| compound | symmetry | case | method | remark | result | observed |
|---|---|---|---|---|---|---|
| Ti-Nb-Co compound Ti₃NbCo₈ | No. 8 | neutral titanium vacancy defect (Vac_Ti) (next to 12 Co, 3 Nb and 1 Ti), 36 atoms per supercell, pure elements as reference | DFT (r2SCAN) | - | defect formation energy 2.67 eV | - |
| Hf-Al-Ga compound Hf₂Al₅Ga | No. 21 | - | hybrid DFT (HSE06) | doubtful: it includes the strain energy of another functional's geometry | energy relative to the composition-weighted average of HfGa₃ and HfAl₃ in their I4/mmm forms 3.244 meV per atom | - |
| Ba3W2O9 | R-3c | Gd substituting for Ba, 1 in 6 | DFT-PBEsol | - | a-axis length 10.02 Å; lattice constant c 13.71 Å; ⟨d⟩ from the doped site to its 12 NNs 2.815 Å; ΔV/V (per-atom volumes) -2.126 % | - |
| β-GaSe | No. 194 | boron substituting for gallium (B_Ga), site fraction 1/16 | HSE06+D3(BJ) | - | calculated largest gap near E_F 1.659 eV; calculated electronic gap between occupied and empty levels 1.659 eV | undoped GaSe (P63/mmc): band gap = 2.01 eV (295 K, photoluminescence peak) |
| Ta-Ir-Zn compound TaIrZn₂ | No. 119 | (100) facet, 6.3 Å slab | hybrid DFT (HSE06) | - | workfunction 4.60 eV | - |
| Mo₂VSe₆ (molybdenum vanadium selenide) | No. 8 | free-standing 2D crystal, 1 monolayer | rVV10 | - | ionization potential 5.46 eV | - |
| YSc₄AlN₆ (yttrium scandium aluminum nitride) | No. 156 | - | r²SCANh | - | calculated largest gap near E_F 1.025 eV; calculated electronic gap between occupied and empty levels 1.025 eV | - |
| B₅H₃O₁₁Sr₂ | No. 5 | neutral hydrogen vacancy defect (Vac_H) (2-fold site), 42-atom simulation cell | DFT (r2SCAN) | doubtful | calculated largest gap near E_F 3.836 eV | - |
| BeHg₄Te₅ (beryllium mercury telluride) | No. 8 | - | HSEsol | - | calculated bandgap energy 0.44 eV | - |
| Rh3BSn | P4/mbm | (100) surface, 11.4 Å film | DFT (r2SCAN) | - | calculated bandgap energy 0.00 eV | - |
| face-centered cubic Ir | - | Er substituting for Ir, 1 in 27 | r²SCAN+SOC | - | largest local magnetic moment (spin contribution) 2.785 μB; largest magnitude of the atomic orbital moment μ_L 1.019 μB | - |
| SrMg2Rh2 | I4/mmm | - | r²SCAN+D3(BJ)-ATM | - | DOS within ~0.4 eV of E_F 0.466 states/eV per atom | - |
| ErAgTe₂ (erbium silver telluride) | No. 113 | - | PET-OMat-S (machine-learned potential) | - | mean atomic volume 29.3 A^3/atom | - |
| Sr₃Cr₂O₈ (strontium chromium oxide) | No. 5 | (100) facet, 8.6 Å slab | DFT-PBEsol | - | net magnetic moment μ 0.15 μB per atom | - |
| Br₂CsKO₈ | No. 166 | - | DFT-PBEsol | - | incompressibility 14 GPa | - |
| Cd2HgSe2Te | Cm | Cl substituting for Se (next to 2 Cd and 2 Hg), 1 in 12 | DFT (LDA) | - | calculated electronic gap between occupied and empty levels 0.000 eV | - |